DFT results

Task: estimate the PBEsol result for RbKAs2F12 [P-1] (-0.8% biaxial strain in the (001) plane).
Answer: volume per atom 15.0 A^3/atom

Task: estimate the PBEsol result for La<sub>2</sub>MoN<sub>2</sub>O<sub>2</sub> [P-6m2, #187] (at a pressure of 10 GPa) (remark: doubtful).
Answer: density of states within about 0.2 eV of the Fermi energy 0.306 states/eV per atom, spin polarisation of the electronic states near the Fermi level -23.43 % and highest spin moment of any atom 0.872 μB

Q: What does vdW-DF give for AsClH<sub>2</sub>Li<sub>2</sub> [Pm, #6] (at the lattice parameters of Li<sub>2</sub>H<sub>2</sub>PCl)?
A: The density of states within about 0.2 eV of the Fermi energy is 0.059 states/eV per atom.

Q: What does PBEsol give for Ge2TiSnO6 [P4mm]?
A: The volume per atom is 12.8 A^3/atom.

Task: estimate the SevenNet-l3i5 (machine-learned potential) result for ordered Hf<sub>0.25</sub>Ti<sub>0.75</sub>Si [Pmmm, #47] ((010)-plane biaxial strain: +4.5%).
Answer: energy relative to the unstrained structure 13.85 meV atom⁻¹ and ⟨σ<sub>∥</sub>⟩ (tension positive) 2.137 GPa

Task: estimate the HSEsol result for InSbSe<sub>3</sub> [R3m, #160] (+1.5% (0001) biaxial strain, out-of-plane dimension fixed).
Answer: calculated smallest valence-to-conduction band gap at the same k-point 0.933 eV
Experimentally, unstrained InSbSe3 (Pnma) has a band gap of 0.92 eV (optical measurement).

Q: What does r2SCAN give for wurtzite aluminium nitride?
A: The elastic stiffness coefficient c<sub>33</sub> is 384.6 GPa, the elastic stiffness coefficient c<sub>44</sub> is 123.3 GPa, the Poisson's ratio from the Hill-averaged bulk and shear moduli is 0.239, the Vickers hardness (empirical model) is 20.06 GPa, the polycrystalline longitudinal sound velocity is 10.89 km s⁻¹ and the transverse acoustic velocity v<sub>T</sub> in polycrystalline form is 6.373 km s⁻¹.
When it is measured, the C33 is 390 GPa (wurtzite, 300 K), the C44 is 125 GPa (wurtzite, 298 K), the Poisson's ratio is 0.25 (ceramic, 298 K), the microindentation hardness is 12 GPa (hexagonal), the longitudinal speed of sound is 10800 m/s, or 10.8 km/s and the transverse speed of sound is 6.396 km/s (single crystal, average of measured single-crystal elastic constants).

Q: What does PBE give for a 2D form of BiInSe<sub>3</sub> (in-plane uniaxial ε = +2.4%, ⊥ shortest lattice translation)?
A: The a-axis length is 4.048 angstrom, the lattice parameter b is 7.285 angstrom, the mean nearest-neighbour (NN) spacing is 2.794 angstrom, the height difference Δz between the highest and lowest atoms is 6.774 angstrom, the minimum distance from Se to its nearest neighbors is 2.731 angstrom and the maximum first-shell bond length around selenium is 3.166 angstrom.

Q: What does PBE give for Cr2PI [Pmn21]?
A: The magnetization M is 0.00 Bohr magnetons per atom.

Q: What does PBEsol+D3(BJ) give for Au3Cu [Pm-3m] (+1.5% biaxial strain in the (001) plane)?
A: The volume per atom is 15.5 A^3/atom.
As measured, unstrained Au3Cu (Pm-3m) has a volume of 15.58 Å³/atom (diffraction).

Task: estimate the PBEsol result for NbO<sub>6</sub>RbW [Imma, #74] (at the lattice parameters of CsNbWO<sub>6</sub>).
Answer: mean nearest-neighbour (NN) spacing 2.050 angstrom and average of the 18 shortest interatomic distances from the Rb site 3.581 angstrom

Q: What does r2SCAN+D3(BJ) give for trigonal elemental selenium ((0001)-plane biaxial strain: +0.5%) (remark: doubtful)?
A: The a-axis length is 4.338 angstrom.
When unstrained Se (grey, hexagonal (A8), P3121) is measured, a = 4.364, c = 4.959 Å (293 K).